- tetragonal B3N2As [I-4m2]: GLLB-SC calculated bandgap 1.20 eV
- Nowotny–Juza lithium zinc phosphide: HSE03 calculated direct gap Eg,dir 2.413 eV
- hcp rhenium [P63/mmc], +1.2% biaxial strain in the (0001) plane: EAM (force field) E_strained − E_unstrained 9.715 meV/atom, mean in-plane normal stress in the tension-positive convention 8.695 GPa
- Li4Zn4AsP3 [P-43m]: PBEsol B0 68 GPa
- cubic LiIn2Ge (lithium indium germanide) [Fm-3m]: r2SCAN E_form 0.01 eV per atom
- tetragonal ordered In0.5Al0.5P [P-4m2], -1.2% uniaxial strain along [100]: r2SCAN calculated direct gap Eg,dir 2.078 eV [experimental value: In0.5Al0.5P (alloy, F-43m): smallest direct gap = 2.69 eV (film, 5 K)]
- AlB2-type titanium diboride, at 2.5 GPa: PET-OMAD-S (machine-learned potential) (remark: without LO-TO splitting) ω_max(Γ) 897 cm-1
- tetragonal Ta-Ru-Al compound TaRu2Al [P4/mmm]: r2SCAN wavenumber of the lowest-lying optical phonon at the Brillouin zone centre (negative if imaginary) 142.0 cm-1, phonon contribution to the basal-plane electrical resistivity at 300 K 8.498 μΩ-cm, phonon-limited resistivity along the c axis at 300 K 23.16 μΩ-cm, λ 0.181, electron mean free path λ (300 K) 38.81 nm
- Heusler TiRu2Al, on the lattice of WRu2Al: PBEsol (remark: doubtful: the average over energy may be far from the value at the Fermi level itself, and can even change the other way) density of states N(E) averaged over approximately EF ± 0.2 eV 0.928 states/eV per atom
- tetragonal AlBN2 [P-4m2], +1.5% shear strain between [001] and [100]: HSE06@PBE calculated direct gap Eg,dir 4.513 eV
- RhAgCu2 [P3m1]: r2SCAN density of states N(E) averaged over approximately EF ± 0.2 eV 0.700 states/eV per atom, mean Fermi velocity ⟨vF⟩ 4.552 10⁵ m/s, ħω_p (directional average) 6.754 eV, unscreened plasma energy in the basal plane 7.242 eV, Drude plasma energy ħω_p along the c axis 5.652 eV, orientation-averaged ρλ product 7.821 10⁻¹⁶ Ω m²
- Ga2BAs2Sb [I-4m2]: MACE-MPA-0 (machine-learned potential) (remark: without LO-TO splitting) ω_max(Γ) 386 cm-1
- zinc-blende copper(I) iodide: PBE volume 28.4 A^3/atom [experimental value: volume = 27.74 Å³/atom (diffraction)]
- tetragonal Ta3HfC4 (tantalum hafnium carbide) [I4/mmm]: PET-OMAD-S (machine-learned potential) wavenumber of the lowest-lying optical phonon at the Brillouin zone centre (negative if imaginary) 113.7 cm-1
- H2CdO2 [P-3m1], -0.8% biaxial strain in the (0001) plane: PBEsol on HSE06 bands + spin-orbit coupling electron mobility (directional average, 300 K) 108.0 cm2/V·s, average electron mobility in the strained plane at 300 K 120.2 cm2/V·s, μe at 300 K (⊥ strained plane) 83.67 cm2/V·s
- tetragonal Ru2GeTa [P4/mmm]: MACE-MPA-0 (machine-learned potential) volume 14.9 A^3/atom